Calculations on Fe2CoNi in P4/mmm with PET-OMat-S (machine-learned potential) (remark: doubtful: it relaxed to a cell whose proportions differ from the given one's by over 8%) yield a Hill shear modulus of 63.06 GPa, a Hill-averaged Young's modulus of 168.1 GPa, an elastic tensor component C11 of 240.3 GPa, an elastic tensor component C12 of 90.23 GPa, an elastic tensor component C13 of 161.5 GPa and an elastic tensor component C33 of 224.1 GPa.

Calculations on Ruddlesden-Popper Ba2PbO4 in I4/mmm (+3.6% shear strain between [001] and [110]) with DFT-PBE (remark: doubtful) yield a static k value of 41.3.

Calculations on orthorhombic magnesium germanium nitride (+1% biaxial strain parallel to (001)) with DFT-PBEsol yield an a-axis length of 5.554 Å, a unit cell dimension b of 6.686 Å, a lattice parameter c of 5.140 Å, a volumetric mass density of 4.348 g/cm^3, an average nearest-neighbor distance of 1.921 Å and a minimum distance from N to its nearest neighbors of 1.858 Å. When MgGeN2 (Pna21) is measured, a = 5.502, b = 6.625, c = 5.184 Å (293 K, powder XRD, on the paper's own axes). When unstrained MgGeN2 (Pna21) is measured, the density is 4.41 g/cm³ (X-ray density, X-ray powder diffraction).

Calculations on vaterite calcium carbonate (Ama2 model) (+1% biaxial strain parallel to (001)) with DFT-PBE yield a cell volume per atom of 13.0 Å3/atom. In the lab, unstrained CaCO3 (Ama2) shows a volume of 12.51 Å³/atom (293 K, diffraction).

Calculations on brookite TiO2 in Pbca with DFT-PBE yield a longest O–neighbour distance in the first coordination sphere of 2.093 Å.

With DFT-PBEsol, we obtain for BiPTa2O4S4 in Cm a formation energy per atom of -1.40 eV atom⁻¹.

With WC, we obtain for MgZnO2 in P-1 (remark: doubtful: it includes the strain energy of another functional's geometry) a ΔE vs. C2/m order of 0.839 meV per atom.

Calculations on InGaSeTe in Fmmm with DFT-PBEsol yield a ΔE vs. Ima2 order of 3.539 meV per atom.